DFT results

* HfZrCl8 (space group P2), at 2 GPa: PBE+D3(BJ) maximum first-shell Zr–neighbour separation r_max 2.652 Å, volume change -10.29 %
* monoclinic Sc5Al2P7 (space group No. 12), (010) plane strained biaxially by -1%: DFT-PBEsol density of electronic states g(E) within roughly 0.4 eV on either side of the Fermi level 0.169 states/eV per atom, energy relative to the unstrained structure 2.964 meV atom⁻¹, mean in-plane stress σ∥ (positive = tensile) -2.650 GPa
* tetragonal LaYAl2O6 (space group No. 123): DFT-PBE volume 10.7 Å^3/atom
* monoclinic CSnO4 (space group No. 5): mBJ me* 0.57 m_0
* orthorhombic Mg2PbSe2S (space group No. 36): DFT-PBEsol me* 0.78 m_0
* Li2TaNbO6 (space group P4/m): DFT-PBE (remark: without LO-TO splitting) highest Γ-point phonon frequency 857 1/cm
* trigonal HfVTiO6 (space group No. 156): MACE-MPA-0 (machine-learned potential) lowest optical phonon frequency at Γ (imaginary shown as negative) 40.21 1/cm
* InAlSb2 (space group Pmn21), -0.75% biaxial strain in the (100) plane: SevenNet-l3i5 (machine-learned potential) lowest optical phonon frequency at Γ (imaginary shown as negative) 30.13 1/cm
* cubic Ca2AgO6I (space group No. 225): DFT-PBEsol formation enthalpy -1.41 eV per atom
* cubic Laves phase Au2Na, ε_[110] = -1.5%, uniaxial: DFT-PBEsol volume 20.1 Å^3/atom; vs expt.: unstrained Au2Na (Fd-3m): volume = 20.16 Å³/atom (diffraction)
* orthorhombic Zr2VRu3Si3 (space group No. 38): PET-OMat-S (machine-learned potential) (remark: without LO-TO splitting) highest Γ-point phonon frequency 418 1/cm
* rhombohedral Cd2SeTe (space group No. 160), (0001) plane strained biaxially by +2%: DFT-PBEsol strain component in the direction normal to (0001) -1.709 %